First-principles data

PBEsol+DMFT gives hexagonal ZnNi6Mn [P-6m2, no. 187] (uniaxially strained by -3.6% along [1-100]) a calculated band gap of 0.00 eV.
WC predicts that MgZn2Se3 [P-3m1] has a density of electronic states g(E) within roughly 0.4 eV on either side of the Fermi level of 0.282 states/eV per atom.
PET-OMat-S (machine-learned potential) predicts that tetragonal AlGaPd2Sr [I-4m2, no. 119] has a compression modulus of 70 GPa.
GAM predicts that tetragonal AuAgCu4Y6 [I4/mmm, no. 139] has a formation energy per atom of -0.18 eV per atom.
DFT (PBEsol) gives Cu3Al [Pmmn] a calculated band gap of 0.00 eV.
rVV10 predicts that triclinic C6H4ClNO2 [P-1, no. 2] (under 1.5 GPa) has a hole effective mass (harmonic mean over directions) of 2.987 m₀.
DFT (r2SCAN) gives orthorhombic Cu2GeSe3 [Cmc21, no. 36] a calculated band gap of 0.16 eV. When Cu2GeSe3 (Imm2) is measured, the band gap is 0.78 eV.
r²SCAN+SOC gives monoclinic ordered Ta1.5Nb0.5Ru [C2/m, no. 12] (remark: doubtful: it includes the strain energy of another functional's geometry) a formation energy per atom of -0.32 eV per atom.
DFT (r2SCAN) gives SrZrN2 [I-42d] (at 6 GPa) a CBM effective mass of 0.72 m₀.
DFT-LDA predicts that Ti8SiC3 [R-3m] (remark: doubtful: it includes the strain energy of another functional's geometry) has a formation energy per atom of -0.47 eV per atom.
DFT (r2SCAN) gives orthorhombic BiPd6Pb [Cmmm, no. 65] (Cmmm-ordered) a density of electronic states g(E) within roughly 0.4 eV on either side of the Fermi level of 0.427 states/eV per atom and an energy relative to the P4/mmm ordering of 0.308 meV per atom.
HSE12 predicts that cubic Rh2Nb [Fd-3m, no. 227] (remark: without LO-TO splitting) has a highest Γ-point phonon frequency of 347 cm⁻¹.
DFT (PBEsol) predicts that tetragonal WTaSi4 [P4/nmm, no. 129] has a formation energy per atom of -0.48 eV per atom.
WC gives monoclinic HgCu2SiSeTe3 [Cc, no. 9] (remark: doubtful: it includes the strain energy of another functional's geometry) an E − E(Cm order, 67% unlike pairs) of 80.07 meV per atom.
DFT (r2SCAN) gives Co5Ni6Al [Immm] a density of electronic states g(E) within roughly 0.4 eV on either side of the Fermi level of 0.776 states/eV per atom, a spin polarization near E_F of -62.91 %, a polycrystalline shear modulus in the Voigt-Reuss-Hill approximation of 90.17 GPa, a VRH Young's modulus of 236.3 GPa, a largest local magnetic moment (spin contribution) of 2.066 μB and a Poisson's ratio (Hill) of 0.310.
rev-vdW-DF2 gives orthorhombic SnCaO2 [Pmmn, no. 59] a volume per atom of 18.5 Å³/atom.
hybrid DFT (HSE06) predicts that rock-salt GaN [Fm-3m, no. 225] (ε_biax = +1.5% in the (110) plane) has a calculated minimum direct energy gap of 3.778 eV, a strain energy per atom of 7.392 meV per atom and a ⟨σ_∥⟩ (tension positive) of 8.309 GPa. In the lab, unstrained GaN (P63mc) shows a band gap of 3.4 eV (bulk).
DFT (PBEsol) gives a sheet of ScGeBiTe4 (+1.5% biaxial strain in its plane) (remark: doubtful) an IP of 5.76 eV.
SG4 predicts that tetragonal BiLa5Se4 [I4/m, no. 87] has a density of electronic states g(E) within roughly 0.2 eV on either side of the Fermi level of 0.538 states/eV per atom.
vdW-DF3-opt2 predicts that orthorhombic IrNb [Pmma, no. 51] (remark: doubtful: it includes the strain energy of another functional's geometry) has a formation energy per atom of -0.53 eV per atom.
DFT-LDA predicts that orthorhombic MgHgBeS3 [Imm2, no. 44] has a hole effective mass (harmonic mean over directions) of 0.437 m₀.
DFT (PBEsol) predicts that trigonal W5Al4 [P-3m1, no. 164] has a calculated band gap of 0.00 eV.
r²SCAN+D3(BJ) gives orthorhombic TiMoZrHfO8 [P222, no. 16] (uniaxially strained by +1.6% along [010]) a largest local magnetic moment (spin contribution) of 1.189 μB, a strain energy per atom of 2.453 meV per atom and a longitudinal stress in uniaxial tension (+) or compression (−) of 4.510 GPa.
DFT-LDA gives cubic FeBaO3 (uniaxially strained by +2.4% along [111]) a net magnetization of 0.70 μ_B/atom. Measurements on unstrained FeBaO3 (cubic perovskite, Pm-3m) find a saturation moment per atom of 0.7 μB (powder, in a saturating field, magnetisation).